First-principles data

W by r2SCAN → cell volume per atom 15.9 Å³/atom [experiment: volume 15.85 Å³/atom (298 K, diffraction)]
Hf2ZrRh (space group P4/mmm, #123) by SG4 (remark: without LO-TO splitting) → highest Γ-point phonon frequency 188 cm^-1
NaNiTiS4 (space group Cm, #8), at 2.5 GPa by HSE06 → cell volume per atom 18.3 Å³/atom
YHf2Rh3 (space group P4/mmm, #123) by PBEsol (remark: without LO-TO splitting) → highest Γ-point phonon frequency 171 cm^-1
KNaNb2O6 (space group Pm, #6) by HSE06 → calculated lowest direct band-gap energy E_dir 3.733 eV
zinc-blende SiGe (space group F-43m, #216) by HSE06 → cell volume per atom 21.4 Å³/atom
CsK4Cl5 (space group Immm, #71), in the unit cell of CsRb4Cl5 by mTASK → calculated lowest direct band-gap energy E_dir 9.540 eV
Sr2CdI6 (space group C2/m, #12) by HSE06 → me* 0.40 m_e
CdY2Ag (space group P4/mmm, #123), +2.4% (001) biaxial strain by rSCAN → calculated E_gap 0.00 eV
Se2S (space group C2), +0.5% biaxial strain in the (010) plane by r²SCAN+rVV10 (remark: doubtful: it relaxed to a cell whose proportions differ from the given one's by over 8%) → calculated lowest direct band-gap energy E_dir 1.572 eV
LaAgTe (space group P4/nmm, #129), uniaxial [100] strain of +0.75% by PBEsol (remark: without LO-TO splitting) → highest Γ-point phonon frequency 147 cm^-1
Na3F2Cl (space group P-3m1, #164) by PET-MAD-S 1.6 (machine-learned potential) → elastic constant C44 30.31 GPa, polycrystalline Poisson's ratio ν (Hill average) 0.247, longitudinal sound speed in the polycrystalline material 5.327 km s⁻¹, transverse acoustic velocity vT in polycrystalline form 3.087 km s⁻¹, elastic Debye temperature θD 412.4 K
Al2AsSb (space group P-4m2, #115), +2.4% (001) biaxial strain by PBEsol → wavenumber of the lowest-lying optical phonon at the Brillouin zone centre (negative if imaginary) 76.45 cm^-1, orientation-averaged phonon thermal conductivity at 300 K 35.66 W m⁻¹ K⁻¹, lattice contribution to the thermal conductivity normal to the c axis at 300 K 38.16 W m⁻¹ K⁻¹, lattice thermal conductivity in the c direction at 300 K 30.64 W m⁻¹ K⁻¹, directionally averaged lattice thermal conductivity at 300 K without isotope scattering 36.26 W m⁻¹ K⁻¹
HfTi3N4 (space group Pmmm) by r2SCAN → elastic Debye temperature θD 746.0 K
SrZn2GaSi (space group I4mm, #107) by r2SCAN → cell volume per atom 19.4 Å³/atom
Sc2In2AlN5 (space group R3m) by HSE06 → cell volume per atom 11.2 Å³/atom